- SrSi [Pnma]: r2SCAN meta-GGA average volume per atom 28 Å³ per atom [lab value: SrSi (Cmcm): volume = 27.64 Å³/atom (diffraction)]
- trigonal In3B3Sb5As [No. 156]: DFT (PBE) average volume per atom 24 Å³ per atom
- orthorhombic Cu5AgPt2 [No. 65], -1.5% biaxial strain in the (010) plane: EAM (force field) average volume per atom 13 Å³ per atom
- GaAlNP [P3m1], -2% uniaxial strain along [11-20]: DFT (PBE) (remark: doubtful: the cell isn't fully relaxed) average volume per atom 16 Å³ per atom
- TaWS4 [P-3m1]: r2SCAN+D3(BJ) average volume per atom 19 Å³ per atom
- orthorhombic SnSi2O6 [No. 21]: SevenNet-l3i5+D3(BJ) (machine-learned potential) average volume per atom 16 Å³ per atom
- rhombohedral CuNb [No. 166]: DFT (PBEsol) average volume per atom 15 Å³ per atom
- tetragonal Bi2VSr [No. 139], -1.5% biaxial strain in the (001) plane: SevenNet-0 (machine-learned potential) average volume per atom 29 Å³ per atom
- Cu2InAlO4 [P-3m1]: MACE-MPA-0 (machine-learned potential) average volume per atom 12 Å³ per atom
- trigonal ordered InP0.5Sb0.5 [No. 156], +1% uniaxial strain along [0001]: DFT-LDA average volume per atom 29 Å³ per atom
- monoclinic ZrGe2Si3N8 [No. 6]: MACE-MPA-0 (machine-learned potential) average volume per atom 12 Å³ per atom
- Hf2Si3C5 [P3m1]: r2SCAN meta-GGA average volume per atom 13 Å³ per atom
- L12 PbPt3 [No. 221]: PET-OMAD-S (machine-learned potential) average volume per atom 17 Å³ per atom [lab value: volume = 16.71 Å³/atom (diffraction)]
- monoclinic SnGeSi4N8 [No. 6], +1.5% biaxial strain in the (001) plane: GFN1-xTB (tight binding) average volume per atom 12 Å³ per atom
- CsCl-type GaNi: DFT (PBEsol) average volume per atom 12 Å³ per atom [lab value: volume = 12.02 Å³/atom (diffraction)]
- monoclinic VNbO5 [No. 9], +4.5% uniaxial strain along [001]: DFT (PBE) average volume per atom 12 Å³ per atom
- rhombohedral Fe2O3 [No. 167], +0.5% biaxial strain in the (10-10) plane: DFT (PBEsol) average volume per atom 8 Å³ per atom [lab value: unstrained Fe2O3 (C2/c): volume = 10.07 Å³/atom (293 K, diffraction)]
- trigonal Ge5Si2C [No. 156]: PET-OMat-S (machine-learned potential) average volume per atom 20 Å³ per atom
- monoclinic ordered Cd0.75Zn0.25Te [No. 8]: r2SCAN meta-GGA average volume per atom 34 Å³ per atom
- L12 GaFe3: SevenNet-l3i5 (machine-learned potential) average volume per atom 12 Å³ per atom [lab value: volume = 12.45 Å³/atom (diffraction)]
- cubic Ag3Ta [No. 221]: PET-OMat-S (machine-learned potential) average volume per atom 18 Å³ per atom
- rhombohedral AlGaIn2Sb4 [No. 160], +1% biaxial strain in the (0001) plane: PET-OMat-S (machine-learned potential) average volume per atom 34 Å³ per atom
- orthorhombic GeF2 [No. 19], -4.5% biaxial strain in the (100) plane: rev-vdW-DF2 average volume per atom 16 Å³ per atom [lab value: unstrained GeF2 (P212121): volume = 16.73 Å³/atom (diffraction)]
- cubic AgRbF3 [No. 221], +1% uniaxial strain along [111]: SevenNet-0 (machine-learned potential) average volume per atom 17 Å³ per atom [lab value: unstrained AgRbF3 (I4/mcm): volume = 16.94 Å³/atom (diffraction)]
- orthorhombic LiO3Cl [No. 62]: MACE-MPA-0 (machine-learned potential) average volume per atom 13 Å³ per atom
- tetragonal Nb2TaVN4 [No. 123]: DFT (PBEsol) average volume per atom 10 Å³ per atom
- tetragonal ZnCd3Pb2Se6 [No. 123], at 1.5 GPa: DFT (PBEsol) average volume per atom 23 Å³ per atom
- CuPt-ordered Ga0.5Al0.5As: GFN1-xTB (tight binding) average volume per atom 23 Å³ per atom
- hexagonal HfMgSi [No. 194]: DFT (PBEsol) average volume per atom 17 Å³ per atom
- monoclinic Pb9Si7 [No. 8]: AM05 average volume per atom 32 Å³ per atom
- cubic Fe4N [No. 215]: MACE-MPA-0 (machine-learned potential) average volume per atom 11 Å³ per atom [lab value: volume = 10.89 Å³/atom (diffraction)]
- monoclinic SnNiAu2 [No. 12], at 0.5 GPa: DFT (PBE) (remark: doubtful: it relaxed to a cell whose proportions differ from the given one's by over 8%) average volume per atom 18 Å³ per atom